[HSE06] Ti3GeN2 [P63/mmc]: computed band-gap energy = 0.00 eV
[r²SCAN] rhombohedral InGaAl3Sb5 [R3m], R3m ordered phase, 29% dissimilar pairs: computed band-gap energy = 0.50 eV
[PBEsol] cubic Hf3N4 [I-43d]: computed band-gap energy = 1.02 eV; vs experiment: band gap = 1.8 eV (at an unstated temperature, by x-ray absorption and emission)
[HLE17] orthorhombic VFeIrNi [Pmmm], +1% biaxial strain parallel to (001) (remark: doubtful): computed band-gap energy = 0.00 eV